[PBEsol] Sr2Ge3Se8 (space group C2/m, no. 12), external pressure of 2 GPa: density of states within about 0.4 eV of the Fermi level = 0.322 states/eV per atom
[PBEsol] Zn4Pb3CdSe8 (space group P3m1, no. 156) (remark: without LO-TO splitting): highest zone-center phonon = 214 cm⁻¹
[r2SCAN] Zn4Sc3Si4 (space group Immm, no. 71), -3.6% uniaxial strain parallel to [010]: longest distance from Zn to its first shell of neighbours = 2.853 Å, mean transverse strain = 1.088 %
[PET-OMat-S (machine-learned potential)] Mg2SnF6 (space group P-62m, no. 189), -1% uniaxial strain parallel to [0001]: energy relative to the unstrained cell = 0.359 meV/atom, uniaxial stress, positive in tension = -0.808 GPa
[rev-vdW-DF2] MnTiTe4 (space group P-3m1, no. 164), under biaxial strain of +1.5% in the (0001) plane: volume = 26.1 Å³ per atom
[r²SCAN+rVV10] ZrNbSTe3 (space group P3m1, no. 156): lattice constant a = 3.741 Å, lattice constant c = 13.23 Å, density = 6.202 g/cm³, mean distance to the nearest neighbour = 2.748 Å
[r2SCAN] Y2CuAgO4 (space group P-6m2): bulk modulus = 121 GPa
[HISS] A15 RhCr3 (space group Pm-3n, no. 223): density of states within about 0.2 eV of the Fermi level = 0.728 states/eV per atom
[WC] SrZnOTe (space group P63mc) (remark: doubtful: it includes the strain energy of another functional's geometry): formation energy = -1.65 eV per atom
[r²SCAN+rVV10] C54 TiGe2 (space group Fddd), +3% uniaxial strain along [100], other dimensions held: density of states within about 0.2 eV of the Fermi level = 0.335 states/eV per atom, energy relative to the unstrained cell = 10.02 meV/atom, uniaxial stress, positive in tension = 6.642 GPa
[r2SCAN] LaRhAl4Si2 (space group P4/mmm): formation energy = -0.69 eV per atom
[r2SCAN] B5AlN4P2 (space group R3, no. 146), under biaxial strain of -1% in the (0001) plane: electron effective mass = 0.64 electron masses
[PBEsol] Tl4Se5Te (space group I4/m), at 1 GPa: density of states within about 0.2 eV of the Fermi level = 0.530 states/eV per atom
[r2SCAN] W3TaC2N2 (space group Cm, no. 8): shortest distance from C to its first shell of neighbours = 2.181 Å, longest distance from C to its first shell of neighbours = 2.214 Å
[HSE06+BSE] pseudobrookite-type TiGa2O5: binding energy of the lowest direct exciton = 0.814 eV, energy of the lowest bright exciton = 4.147 eV, onset of strong absorption (10 per μm) = 4.004 eV, reflectance at 589 nm = 12.83 %, refractive index at 589 nm = 2.116
[SevenNet-0 (machine-learned potential)] corundum-type Mg4Ta2O9 (space group P-3c1), +1% biaxial strain in the (11-20) plane: volume = 11.3 Å³ per atom; vs experimental value: unstrained Mg4Ta2O9 (P-3c1): volume = 10.82 Å³/atom (diffraction)
[PBEsol+U] CrSrF4 (space group I4/mcm, no. 140), opposite spins on successive (101) layers: magnetic moment = 0.00 μB per atom
[PBEsol] AgNiBa4O8 (space group Cmmm, no. 65), -1% uniaxial strain parallel to [100]: density of states within about 0.4 eV of the Fermi level = 0.747 states/eV per atom, spin polarisation near the Fermi level = -18.85 %, largest spin moment on one atom = 0.282 μB, energy relative to the unstrained cell = 0.759 meV/atom, uniaxial stress, positive in tension = -1.419 GPa
[TM] purple plague (AuAl2), uniaxial ε_[110] = +2%, ε⊥ = 0: calculated band gap = 0.00 eV; vs experimental value: unstrained AuAl2 (Fm-3m): band gap = 0 eV (a metal, no gap)
[r²SCAN+D4] As2SSe2 (space group C2/m), at 2 GPa (remark: doubtful): onset of strong absorption (10 per μm) = 1.225 eV, extinction coefficient at 589 nm = 2.001
[HSE06] MgSb2O6 (magnesium antimonate) (space group P-421m, no. 113): calculated band gap = 1.77 eV; vs experimental value: MgSb2O6 (P42/mnm): optical gap = 4.05 eV (the middle of three measurements from 3.86 to 4.3 eV, at an unstated temperature)
[r²SCAN+D3(BJ)] C4H6N6O3 (space group C2/c, no. 15) (remark: doubtful): volume = 9.4 Å³ per atom; vs experimental value: volume = 9.76 Å³/atom (100 K, diffraction)
[LDA] ilmenite-type nickel titanate, external pressure of 12 GPa: magnetic moment = 0.40 μB per atom; vs experimental value: NiTiO3 (R-3) at ambient pressure: saturation moment per atom = 0.446 μB (in a saturating field, 1.5 K, pulsed-field magnetisation)
[MACE-MPA-0 (machine-learned potential)] Tl3AgAu2Ca3 (space group P-62m, no. 189), under biaxial strain of +3% in the (0001) plane: volume = 26.0 Å³ per atom